[r²SCAN] Na2FeC5N6H4O3 in Pnnm (remark: without LO-TO splitting): highest Γ-point phonon frequency = 3797 cm^-1 [measured: highest zone-centre phonon 3630 cm⁻¹ (FTIR)]
[DD-PBE0] Al4CdSb4Se in R3m: computed minimum direct band gap = 1.273 eV
[HSE12] ordered InAs0.875Sb0.125 in P-4m2: CBM effective mass = 0.03 m_e
[GGA-PBEsol] Al2Mo2La2C in C2/m: DOS within ~0.2 eV of EF = 0.735 states/eV per atom
[GGA-PBEsol] Co2Ni3Pd3 in P2/m, +2% uniaxial strain along [010], other dimensions held: mean nearest-neighbor separation = 2.522 Å, distance from nickel to the closest atom in its first coordination shell = 2.488 Å, longest Ni–neighbour distance in the first coordination sphere = 2.741 Å
[r²SCAN] ScSbSe3, isolated sheet, +1.6% biaxial strain in its plane (remark: doubtful): E_vac − E_CBM = 5.27 eV
[MACE-MPA-0 (machine-learned potential)] CaPbGe2O6 in Fm-3m: average volume per atom = 11.5 Å3/atom
[rVV10] C6H14AuN4O12 in P-1: DOS within ~0.4 eV of EF = 0.076 states/eV per atom
[r²SCAN] ordered LaP0.2Sb0.8 in I4/mmm: E_form = -1.56 eV/atom
[HSE] Pd5Co3 in Pmm2 (remark: doubtful: the cell isn't fully relaxed): computed band gap = 0.00 eV
[PET-OMat-S (machine-learned potential)] PbRbTe2 in I4/mcm: E_form = -0.55 eV/atom
[GGA-PBEsol] Ru6CoNi3 in P4mm, -1.2% biaxial strain in the (001) plane (remark: doubtful): magnetization M = 0.09 μ_B/atom
[GW (G₀W₀@r2SCAN)] C10H10O4Te2 in P-1: computed minimum direct band gap = 5.073 eV
[HSE] KBrF6 in R-3m: computed minimum direct band gap = 5.094 eV
[HSE06+D3] Se2S in P21: lattice parameter a = 4.372 Å, b = 8.699 Å, c-axis length = 4.695 Å, calculated density = 3.534 g/cm3, mean nearest-neighbor separation = 2.200 Å, lattice angle β of the conventional cell = 89.92 °
[r²SCAN] AlCo2Nd2 in Immm, at 5 GPa: DOS within ~0.2 eV of EF = 0.876 states/eV per atom, spin polarization near EF = 25.75 %, max. atomic spin moment ms = 2.872 Bohr magnetons